At the DD-r²SCANH level, In4AlGaN6 [Pm] (+2% uniaxial strain parallel to [100]) shows a theoretical band-gap energy of 1.3 eV.

According to PBEsol, K2HfH6 [P-62m] ((0001) plane strained biaxially by +1.5%, remaining dimensions unchanged) has a theoretical band-gap energy of 3.7 eV.

At the HSE06 level, Ga3AlP3N [Pmm2] shows a theoretical band-gap energy of 0.6 eV.

According to HISS, Hf3In [Fmmm] has a theoretical band-gap energy of 0.0 eV.

According to optB88-vdW, ScCuSSe [C2/m] has a theoretical band-gap energy of 0.8 eV.

In experiments on PdO (P42/mmc), the band gap is 1.0 eV. According to HSE06, palladinite (PdO) has a theoretical band-gap energy of 1.0 eV.

According to r²SCAN+rVV10, CoRh3Se8 [R-3m] has a theoretical band-gap energy of 0.0 eV.

According to LDA, VPbO2 [R-3m] (uniaxial strain ∥ [11-20]: +2%, transverse dimensions constant) has a theoretical band-gap energy of 0.0 eV.

At the r²SCANh level, LiZnPO4 [I-4] shows a theoretical band-gap energy of 5.9 eV.

According to r2SCAN, ordered Cd0.25Zn0.75Te0.5Se0.5 [Amm2] has a theoretical band-gap energy of 1.1 eV.

At the HSE06 level, LaOsSi3 [I4mm] (on the lattice of LaFeSi3) shows a theoretical band-gap energy of 0.0 eV.

According to HSE06+D3, Br2ICl [C2/m] (+3% biaxial strain in the (001) plane, other dimensions held) has a theoretical band-gap energy of 2.3 eV.

At the HSE06 level, PbGe2Te3 [Cm] shows a theoretical band-gap energy of 0.9 eV.

When unstrained NbAs (I41md) is measured, the band gap is 0 eV (a metal, no gap). At the HSE06 level, NbAs [I4_1md] (applied [100]–[001] shear of +1.8%) shows a theoretical band-gap energy of 0.0 eV.

At the HSEsol level, TiRu2MoN4 [P3m1] shows a theoretical band-gap energy of 0.0 eV.

According to HSE06, BaYCuS3 [Cmcm] (applied [001]–[010] shear of +3.38%) has a theoretical band-gap energy of 2.1 eV.

At the HSE06 level, BaAgSb [P63/mmc] (remark: doubtful: differences from other cells or methods may come from unequal k-meshes, smearings or other settings) shows a theoretical band-gap energy of 0.6 eV.

At the HISS+SOC level, BeCd2ZnTe4 [R3m] shows a theoretical band-gap energy of 1.9 eV.

According to HSE06, Ta2Mo2C3 [R3m] has a theoretical band-gap energy of 0.0 eV.

According to DD-r²SCANH, LuInV2O8 [I-4] has a theoretical band-gap energy of 4.2 eV.

At the HSE06 level, Ga4BP4Sb [R3m] (at 3 GPa) shows a theoretical band-gap energy of 0.0 eV.

When unstrained Nb3Au (A15, Pm-3n) is measured, the band gap is 0 eV (a metal, no gap). At the r²SCAN+SOC level, A15 Nb3Au (+1% isotropic strain within the (110) plane) shows a theoretical band-gap energy of 0.0 eV.

At the sX-LDA level, HfSnO4 [I41/amd] shows a theoretical band-gap energy of 4.0 eV.

According to HSE03, MgCd2ZnS4 [R3m] has a theoretical band-gap energy of 2.3 eV.

According to SCAN+rVV10, fluorite-type CoSi2 has a theoretical band-gap energy of 0.0 eV.

At the r2SCAN level, CuSnO3 [Pnma] shows a theoretical band-gap energy of 0.2 eV.

According to PBE0, LiCaCoH6 [F-43m] (+2% biaxial strain in the (110) plane) has a theoretical band-gap energy of 5.2 eV.

Experimentally, unstrained NiSi (Pnma) has a band gap of 0 eV (a metal, no gap). According to HSE06, MnP-type NiSi [Pnma] (-1% uniaxial strain parallel to [001]) has a theoretical band-gap energy of 0.0 eV.

According to HSE06, SrNaN [Cmcm] has a theoretical band-gap energy of 0.2 eV.

At the HSE06 level, ordered Mg0.4Cd0.6S0.8Se0.2 [R3m] (-0.75% isotropic strain within the (10-10) plane) shows a theoretical band-gap energy of 2.1 eV.

At the LDA level, GaBNAs [P-6m2] (at 0.5 GPa) (remark: doubtful: the gap is so narrow that the bands may be crossed or inverted) shows a theoretical band-gap energy of 0.0 eV.

Experiment gives Ba3Lu4O9 (R3) a band gap of 5.64 eV (powder, diffuse reflectance). According to r²SCAN+D3(BJ), Ba3Lu4O9 [R32] has a theoretical band-gap energy of 3.6 eV.